Computed values

Task: estimate the DFT-LDA result for 2H-Si₀.₅Ge₀.₅.
Answer: computed lowest direct bandgap 0.271 eV

Task: estimate the HSE06 hybrid DFT result for GeTiO₄ (Cmmm, no. 65) (at the lattice parameters of GeSiO₄).
Answer: computed lowest direct bandgap 3.251 eV

Experiment gives Zn2MgO3 (alloy, P63mc) a band gap of 3.99 eV (film, optical transmission).
Q: What does DFT (PBE) give for Zn₂MgO₃ (P3m1, no. 156) ((0001) biaxial strain, ε = +2.25%)?
A: The computed lowest direct bandgap is 1.176 eV.

Q: What does HSE06@PBE give for Be₂MgP₂ (P-3m1, no. 164)?
A: The computed lowest direct bandgap is 3.560 eV.

Q: What does DFT (PBEsol) give for ZrAl₂BaO₆ (P4/mmm, no. 123)?
A: The computed lowest direct bandgap is 2.124 eV.

Q: What does DFT (PBE) give for cubic SrZrO3 (Pm-3m)?
A: The computed lowest direct bandgap is 3.624 eV.

Q: What does HSE06@PBE give for Al₆As₅Sb (P3m1, no. 156) ((0001) biaxial strain, ε = -0.5%)?
A: The computed lowest direct bandgap is 1.343 eV.

Q: What does HSE06@PBE give for NbTaO₅ (Pm, no. 6) (uniaxial ε_[100] = +2%, ε⊥ = 0)?
A: The computed lowest direct bandgap is 4.456 eV.